Simulation summary

- ordered GaP0.375Sb0.625 (#156): PET-OMAD-S (machine-learned potential) energy of formation -0.16 eV/atom
- AlB2-type CrB2 (#191), -0.5% uniaxial strain along [0001]: SevenNet-l3i5 (machine-learned potential) volume 7.6 Å³/atom; vs experiment: unstrained CrB2 (P6/mmm): volume 7.82 Å³/atom (diffraction)
- TlSbF6 (#148): SevenNet-l3i5 (machine-learned potential) lowest optical phonon at the zone centre (negative if imaginary) 29.62 cm⁻¹
- ordered GeS0.75Te0.25 (#12): HSE06 calculated smallest direct gap 0.476 eV